PET-OMat-S (machine-learned potential) run on K2PtH4 (I4/mmm), (100) surface, 11.3 Å film finished: surface energy σ = 0.21 J/m2
optB88-vdW run on trigonal Al₂Zr₄CN (P-3m1, trigonal), substitutional O impurity at the C site (O_{C}), substitution level 1/4 finished: electronic DOS in a window of about ±0.4 eV centered on the Fermi energy = 0.383 states/eV per atom
DFT (PBE) run on orthorhombic SnHf₃O₈ (Immm, orthorhombic), neutral Hf vacancy defect (v_{Hf}) (site 2 of 2), 24-atom supercell (remark: doubtful) finished: net spin magnetic moment per cell = 4 μ_B
DFT-LDA run on monoclinic Sb₂SeTe₂ (Pm, monoclinic), 2D sheet, 2 monolayers (remark: doubtful) finished: electron affinity χ = 4.90 eV
DFT (PBE) run on monoclinic InSc₄Y₃N₈ (Pm, monoclinic) finished: lattice parameter a = 5.778 Å, cell length b = 3.321 Å, unit-cell edge length c = 10.95 Å
DFT (PBEsol) run on PdNiSi2 (P21) finished: formation energy = -0.44 eV/atom
HSEsol run on orthorhombic VTaO₅(100) surface (Pmn2₁, orthorhombic), 5.6 Å thick finished: electron affinity χ = 4.54 eV
DFT-LDA run on TaNbN (P4/nmm) finished: electronic DOS in a window of about ±0.2 eV centered on the Fermi energy = 0.545 states/eV per atom
LAK run on AlGaO3 (R3c) finished: calculated energy gap = 5.00 eV [lab value: AlGaO3 (alloy, R-3c): band gap = 6.45 eV (film, XPS energy-loss onset)]
DFT (r2SCAN) run on trigonal GaAgO₂ (P3m1, trigonal), neutral Ga-on-Ag antisite (Ga_{Ag}), 36-atom supercell, referenced to the pure elements finished: formation enthalpy = -2.93 eV
DFT (PBE) run on tetragonal Mn₂CsP₂ (I4/mmm, tetragonal) finished: electronic DOS in a window of about ±0.2 eV centered on the Fermi energy = 0.649 states/eV per atom, degree of spin polarisation around E_F = -67.19 %, largest atomic spin magnetic moment = 1.845 μ_B [lab value: ordered moment = 2.94 μB (for Mn, at 3.5 K, by neutron diffraction, on a powder)]
PET-MAD-S 1.6 (machine-learned potential) run on orthorhombic PtTiSi₂ (Pmn2₁, orthorhombic) finished: volume per atom = 14.3 Å³ per atom